Calculated properties

Within M11-L, Sc2YN3 (space group Immm) is found to have a computed minimum direct band gap of 1.174 eV.

In experiments on WS2 (P63/mmc), the volume is 17.68 Å³/atom (diffraction). Within LDA, 2H-WS2 is found to have a cell volume per atom of 17.1 Å³ per atom.

KCuI2 (space group I-42d) was studied in HSE12+SOC, where its computed band gap equals 3.13 eV.

In the lab, GeO2 (P42/mnm) shows a formation enthalpy of -580.1 kJ/mol (298.15 K). Within HSE06, rutile GeO2 (space group P42/mnm) is found to have a formation energy per atom of -1.69 eV atom⁻¹.